crystal  symmetry  case  theory  remark  calculated band gap E<sub>g</sub> [eV]  observed
ordered W<sub>0.5</sub>Mo<sub>0.5</sub>S<sub>2</sub>  P-6m2, hexagonal  ε_[11-20] = +2%, uniaxial  PBE  -  0.82  unstrained W0.5Mo0.5S2 (alloy, P63/mmc): band gap = 1.4 eV (photoluminescence at ambient conditions)
W<sub>2</sub>O<sub>3</sub>S<sub>3</sub>  Cmm2, orthorhombic  pressurized to 1 GPa  rev-vdW-DF2  -  0.00  -
La<sub>2</sub>ScAlO<sub>6</sub>  R-3, rhombohedral  under biaxial strain of +1.6% in the (0001) plane  HSEsol  -  6.01  -
zinc-blende gallium(III) arsenide  -  -  GW (G0W0 from PBE)  -  0.60  band gap = 1.43 eV (bulk)
Sc3In2N5  R-3m  +3% biaxial strain in the (0001) plane  PBE  -  1.27  -
ordered Si<sub>0.25</sub>Ge<sub>0.75</sub>C  P-43m, cubic  (111) in-plane biaxial strain of +3%, no out-of-plane cell relaxation  HSE06@PBE  -  2.35  -
YSc<sub>4</sub>GaN<sub>6</sub>  Cmmm, orthorhombic  under biaxial strain of +0.8% in the (010) plane  r2SCAN  -  0.63  -
Sc<sub>2</sub>Y<sub>2</sub>AlN<sub>5</sub>  C2/m, monoclinic  -  mBJ  -  1.23  -
LaYAl2O6  I-42m  -  SCAN  -  4.17  -
nickel (Ni)  Fm-3m, cubic  NSP calculation  LDA  -  0.00  Ni (Fm-3m): band gap = 0 eV (a metal, no gap)
c-boron nitride  -  pressurized to 1.5 GPa  GFN1-xTB (tight binding)  -  9.80  BN (cubic, F-43m) at ambient pressure: band gap = 6.4 eV
Sr<sub>2</sub>H<sub>3</sub>I  P-3m1, trigonal  ε_[1-100] = +2%, uniaxial  PBE  -  2.05  -
Pt<sub>2</sub>Cu<sub>3</sub>  P-3m1, trigonal  -  AM05  -  0.00  -
niobium monophosphide (NbP)  I4<sub>1</sub>md, tetragonal  pressurized to 4 GPa  r2SCAN  -  0.00  NbP (non-centrosymmetric tetragonal, I41md) at ambient pressure: band gap = 0 eV (metallic, no gap)
WMoTe4  -  sheet  r2SCAN  -  1.25  -
SnSb2Te4  -  sheet, +3% biaxial strain in its plane  GLLB-SC  doubtful: the k-points may have missed a band edge, or a crossing of bands  0.86  -